First-principles data

When a film with its surfaces parallel to the (001) planes of AlCuCo2 (slab thickness of about 8 Å, indexed in the ordered cell, Al atoms nearest the surface replaced with Ti) is calculated with r²SCAN (remark: doubtful), the DOS near E_F (about ±0.2 eV) is 0.728 states/eV per atom, the spin polarization ratio near the Fermi energy is -39.40 % and the maximum site-projected spin moment is 1.652 μ_B.
When the (100) surface of SnO2 in #87 (16.2 Å thin film) is calculated with PBE+D3, the ionisation energy is 7.47 eV. In the lab, SnO2 (rutile, P42/mnm) shows an ionisation energy of 8.5 eV.
We ran PBE on AgCo in #166 and found that its DOS near E_F (about ±0.2 eV) is 1.021 states/eV per atom, its Fermi-surface average of v_F is 3.431 10⁵ m/s, its spin polarization ratio near the Fermi energy is -72.97 % and its maximum site-projected spin moment is 1.751 μ_B.
We ran PBEsol on the (10-11) surface of Ni2Fe3 in #166 (9.9 Å thin film) and found that its net magnetic moment μ is 1.90 μB per atom.
When the (0001) surface of hcp Cu (16.5 Å thin film) is calculated with r²SCAN, the surface formation energy is 1.52 J m⁻². Experiment gives Cu (Fm-3m) a mean surface energy of 1.67 J/m² (near melting point).
We ran PBE on the (110) surface of TaZrC2 in #123 (4.6 Å thin film) and found that its mean distance to the closest neighbouring atom is 2.205 Å, its slab thickness between the outermost nuclei is 2.317 Å and its minimum atomic pair distance r_min is 2.125 Å.
When a Ta substitutional on Ti in B1 TiC (on 1 of 16 sublattice sites) is calculated with PBEsol, the energy of substitution is -0.07 eV.
When a 2D sheet of Mo2S3Te is calculated with PBEsol, the ionisation energy is 5.35 eV.
We ran PBEsol on a Fe substitutional on Mn in CoMnSrAs2 in #119 (on 1 of 5 sublattice sites) (remark: doubtful) and found that its lattice constant a is 3.891 Å, its lattice constant c is 11.74 Å, its average distance from the dopant site to its 4 nearest neighbors is 2.298 Å and its volumetric strain based on volume per atom is -0.234 %.
We ran PW91 on the (11-20) surface of NbTaC2 in #187 (9.3 Å thin film) and found that its calculated band gap is 0.00 eV.
When the (010) surface of Cd4SSe3 in #8 (10.8 Å thin film) is calculated with SevenNet-l3i5 (machine-learned potential), the surface formation energy is 0.25 J m⁻².
We ran PBE on the (001) surface of Li2MnCoAs2 in P-4m2 (6.2 Å film) (remark: doubtful) and found that its surface formation energy is 0.33 J m⁻².
When a neutral Se-on-S antisite in Pb2SSe in #166 (28-atom supercell) is calculated with HSE03, the calculated maximum bandgap in the neighbourhood of the Fermi energy is 0.775 eV and the calculated energy separation between the highest filled and lowest empty states is 0.775 eV. Measurements on undoped PbS0.5Se0.5 (alloy, Fm-3m) find a band gap of 0.33 eV (300 K).
We ran rev-vdW-DF2 on the neutral O self-interstitial in Mg2H2O3 in #164 (28-atom supercell, elemental reference states) and found that its E_f is 1.33 eV.
When alpha-Al2O3 in R-3c is calculated with PBEsol+D3(BJ), the average volume per atom is 8.5 Å³/atom. When it is measured, the volume is 8.47 Å³/atom (diffraction).
We ran r2SCAN+D3(BJ) on a 2D sheet of MoWTe4 in #31 (2L) and found that its cleavage energy E_cl is 0.43 J m⁻².
We ran PBEsol on a Ge substitutional on Si (next to 3 Hf, 2 Si and 4 Ti) in TiHfSi2 in #31 (on 1 of 16 sublattice sites) and found that its energy of substitution is 0.37 eV.
When the (100) surface of AlInN2 in #33 (8.6 Å thin film) is calculated with LAK, the EA is 4.03 eV.
When the (10-10) surface of MoC in P63/mmc (5.0 Å film) is calculated with PBE, the DOS near E_F (about ±0.2 eV) is 0.768 states/eV per atom.
We ran rev-vdW-DF2 on Sc2InGaN4 in Pmm2 and found that its electron effective mass is 0.49 m0.
We ran r²SCAN on a neutral H interstitial in ThGeSe in I4/mmm (30-atom cell) and found that its maximum change in position of a host atom is 0.485 Å.
When the (100) surface of B19 IrW (6.7 Å thin film) is calculated with r²SCAN, the DOS near E_F (about ±0.2 eV) is 0.901 states/eV per atom.
We ran PET-OMat-S+D3(BJ) (machine-learned potential) on a 2D sheet of MoSSe in #8 (2L) and found that its cleavage energy E_cl is 0.54 J m⁻².
When SnMo2TaSe4S4 in #156 is calculated with PBE+D3(BJ), the enthalpy of formation is -0.65 eV atom⁻¹.